Computed values

crystal  space group  system  functional  cell volume per atom [Å³/atom]  experimental value
PbSiGe₂  P3m1  -  PET-OMAD-S (machine-learned potential)  26.0  -
ScLuO₃  R32  -  MACE-MPA-0+D3(BJ) (machine-learned potential)  12.5  -
WSSe  Cm  +0.8% biaxial strain in the (100) plane  PBE+D3(BJ)  18.9  -
rock-salt InAs  -  -0.8% biaxial strain in the (111) plane  r2SCAN  22.8  unstrained InAs (F-43m): volume = 27.79 Å³/atom (diffraction)
Ag₃SBr  R32  -  PBEsol  21.9  -
Tl2InI3  Cmmm  at 1.5 GPa  LDA  31.7  -
ordered PbSe₀.₅Te₀.₅  R3̄m  -  PBE  32.6  -
MnPt₂Pd₉  P3̄m1  -  SevenNet-l3i5 (machine-learned potential)  15.3  -
Mg₂HgIn₂Sn  Pm  -  PBEsol  23.3  -
Ni2GaAl3  Pmmm  at 3 GPa  revPBE  15.3  -
NbSTe  P6̄m2  -  PBE+D3(BJ)  21.5  -
Mo₃CrN₄  C2/m  -  PBEsol  9.4  -
Sn2Ge3Si3  Pm  -1.2% biaxial strain in the (001) plane  GFN1-xTB (tight binding)  24.8  -
InBAl₂P₄  Pm  -  PET-OMat-S+D3(BJ) (machine-learned potential)  18.8  -
Rb₂TeO₃  C2/m  -  PET-OMAD-S (machine-learned potential)  23.4  volume = 22.73 Å³/atom (diffraction)
FeCoB₂  Pmn2₁  -3% uniaxial strain along [010]  PBEsol  7.6  -
ZnSiN2  P3m1  at 3 GPa  PET-OMAD-S (machine-learned potential)  10.3  -
Ag₂YInTe₄  I4̄  -  SevenNet-l3i5 (machine-learned potential)  36.4  -
K₂Li₂OI₂  I4/mmm  -  PBEsol  28.7  -
CoZn₅O₆  P3m1  -1% biaxial strain in the (0001) plane  SevenNet-l3i5 (machine-learned potential)  12.3  -
TaSiC₂  P3m1  -  PBEsol  12.1  -
zinc-blende InP  F-43m  -  LDA  25.1  volume = 25.03 Å³/atom (diffraction)
HfPtS₄  P2/m  -  LDA  19.1  -
ordered W₀.₄Mo₀.₆  C2/m  +1.5% uniaxial strain along [100]  SevenNet-0 (machine-learned potential)  16.1  -